DFT results

Calculations on the TiNbMnRu(110) surface [#99] (19.3 Å slab) with r²SCAN+rVV10 yield a work function of 4.64 eV. With r²SCAN+D3(BJ)-ATM, we obtain for Ca replacing Ti in cubic perovskite SrTiO3 (on 1 of 8 sublattice sites) a net spin moment of the cell of 2 μB and a largest spin moment on one atom of 0.137 μB. Calculations on B8 AlAs with r²SCAN+D3(BJ) yield a density of states within about 0.4 eV of the Fermi level of 0.180 states/eV per atom. Calculations on 6R-TaSe2 with DFT (LDA) yield a density of states within about 0.4 eV of the Fermi level of 0.563 states/eV per atom. Calculations on Si replacing Ga in Mg2RhGa [#194] (on 1 of 8 sublattice sites) with DFT-PBEsol yield a density of states within about 0.4 eV of the Fermi level of 0.498 states/eV per atom. Calculations on the Sc4Au2CuGa(11-20) surface [#166] (4.7 Å slab) with HSE12s yield a density of states within about 0.2 eV of the Fermi level of 0.613 states/eV per atom. With DFT-HSE06, we obtain for a neutral vacant S site (site 2 of 2) in KTiS2 [#160] (28 atoms per supercell) a density of states within about 0.4 eV of the Fermi level of 0.303 states/eV per atom. With DFT-r2SCAN, we obtain for the Y2RhAl4Ge2(100) surface [#139] (4.2 Å slab) a density of states within about 0.2 eV of the Fermi level of 0.449 states/eV per atom. Calculations on neutral interstitial Cl in vacancy-ordered double perovskite Rb2ZrCl6 (36 atoms per supercell) with DFT-r2SCAN yield a net spin moment of the cell of 1 μB and a largest spin moment on one atom of 0.390 μB. Calculations on La3Pt3InGaSn [#6] with DFT-PBEsol yield a bulk modulus of 102 GPa. Calculations on Cu2ZnSiSe4 [#42] with HSE03 yield a computed band gap of 1.39 eV. In experiments on Cu2ZnSiSe4 (Pmn21), the band gap is 2.35 eV (roughly, a direct gap, at room temperature, by electrolyte electroreflectance, on a single crystal). Calculations on Ta5Al6 [#65] with DFT-r2SCAN yield a lattice constant a of 4.438 Å, a lattice constant b of 28.54 Å, a lattice constant c of 2.851 Å, a density of 9.810 g/cm³, a mean distance to the nearest neighbour of 2.650 Å and a mean distance from Ta to its 13 nearest neighbours of 2.920 Å. Calculations on a neutral Pt-on-Mg antisite in Mg2PtPd3 [#65] (relative to the pure elements, supercell of 36 atoms) with DFT-r2SCAN yield a defect formation energy of 1.20 eV. Calculations on a neutral vacant Li site in NaLiMnS2 [#1] (relative to the pure elements, supercell of 30 atoms) with mBEEF (remark: doubtful: it includes the strain energy of another functional's geometry) yield a defect formation energy of 3.33 eV. With DFT-PBEsol, we obtain for the ScRuNiZn(110) surface [#216] (6.4 Å slab) a surface energy of 1.80 J/m2. With PBEsol+SOC, we obtain for the Ru3Co(10-10) surface [#194] (9.1 Å slab) a net moment of 0.20 μB/atom. Calculations on a neutral Pd-on-Zn antisite (12-fold site) in Pd2AuZn6 [#189] (relative to the pure elements, supercell of 27 atoms) with WC (remark: doubtful: it includes the strain energy of another functional's geometry) yield a defect formation energy of -0.44 eV. With DFT (LDA), we obtain for La4Se3S [#221] (remark: doubtful: it includes the strain energy of another functional's geometry) an energy of mixing from LaS and LaSe in the Fm-3m structure of 14.52 meV/atom. Calculations on a neutral vacant Au site in LiLa2AuO2Se2 [#115] (32 atoms per supercell) with HLE16 yield a computed widest gap near the Fermi level of 0.774 eV and a computed gap between filled and empty levels of 0.000 eV. Calculations on the (100) surface of VAu3 [P4/nmm] (7.8 Å film) with DFT-PBEsol yield a density of states within about 0.2 eV of the Fermi level of 0.575 states/eV per atom. With DFT-r2SCAN, we obtain for a (110) surface slab of Hf2Au3Cu (about 7 Å thick, with silver in place of the outermost gold) a density of states within about 0.2 eV of the Fermi level of 0.625 states/eV per atom. With r²SCAN+rVV10, we obtain for the SrNiCu2(10-10) surface [#166] (3.6 Å slab) a work function of 4.10 eV. Calculations on a neutral Ag vacancy (site 1 of 2) in Ag2CuSiS4 [I-4] (32-atom cell) with DFT-r2SCAN (remark: doubtful: the average over energy may be far from the value at the Fermi level itself, and can even change the other way) yield a density of states within about 0.4 eV of the Fermi level of 0.622 states/eV per atom. With DFT-r2SCAN, we obtain for Ag replacing Nb (5-fold site) in γ-Nb4N3 [#139] (on 1 of 20 sublattice sites) a density of states within about 0.4 eV of the Fermi level of 0.390 states/eV per atom.